LaRu3Si2 (P6/mmm): theory against experiment

Lattice constant c. Calculations give 3.593 Å with PBE and 3.575 Å with PBEsol. Measurements give 3.558 Å (powder XRD at room temperature).

Lattice constant a. Calculations give 5.689 Å with PBE and 5.623 Å with PBEsol. In the lab it is 5.676 Å (powder XRD at room temperature).